Volume, by material and method

### C2H4Ba2F2O6S2 (P21/c)
| source | value | notes |
|---|---|---|
| r2SCAN+rVV10 | 12.83 Å³/atom | calculated |
| experiment | 12.99 Å³/atom | 150 K, diffraction |

### K2Hg(CN)4 (Fd-3m)
| source | value | notes |
|---|---|---|
| DFT-HSE06 | 24.51 Å³/atom | calculated |
| DFT-r2SCAN | 23.95 Å³/atom | calculated |
| DFT (LDA) | 21.84 Å³/atom | calculated |
| DFT-PBE | 25.02 Å³/atom | calculated |
| PBE0 | 24.54 Å³/atom | calculated |
| experiment | 23.61 Å³/atom | diffraction |

### CeCrGe3 (P63/mmc)
| source | value | notes |
|---|---|---|
| DFT-r2SCAN | 19.21 Å³/atom | calculated |
| experiment | 18.74 Å³/atom | 295 K, diffraction |

### TmZn (Pm-3m)
| source | value | notes |
|---|---|---|
| DFT-PBE | 21.81 Å³/atom | calculated |
| DFT (LDA) | 20.39 Å³/atom | calculated |
| DFT-r2SCAN | 21.26 Å³/atom | calculated |
| DFT-PBEsol | 20.69 Å³/atom | calculated |
| PBE0 | 21.86 Å³/atom | calculated |
| experiment | 21.70 Å³/atom | diffraction |

### CaRh2O4 (Pnma)
| source | value | notes |
|---|---|---|
| r2SCANh | 10.73 Å³/atom | calculated |
| DFT-r2SCAN | 10.83 Å³/atom | calculated |
| PBE0 | 10.71 Å³/atom | calculated |
| DFT-HSE06 | 10.71 Å³/atom | calculated |
| r2SCAN+rVV10 | 10.72 Å³/atom | calculated |
| experiment | 10.48 Å³/atom | diffraction |

### C3H5NO2SZn (P212121)
| source | value | notes |
|---|---|---|
| r2SCAN+rVV10 | 9.32 Å³/atom | calculated |
| experiment | 9.63 Å³/atom | 150 K, diffraction |

### LuU4O4S5 (I4/mmm)
| source | value | notes |
|---|---|---|
| DFT-r2SCAN | 18.03 Å³/atom | calculated |
| experiment | 17.65 Å³/atom | diffraction |

### C3H3N3S3 (P-1)
| source | value | notes |
|---|---|---|
| HSE06+D3(BJ) | 13.35 Å³/atom | calculated |
| r2SCAN+rVV10 | 13.25 Å³/atom | calculated |
| r2SCAN+D3(BJ) | 13.38 Å³/atom | calculated |
| rVV10 | 13.36 Å³/atom | calculated |
| DFT (LDA) | 11.97 Å³/atom | calculated |
| experiment | 13.54 Å³/atom | 173 K, diffraction |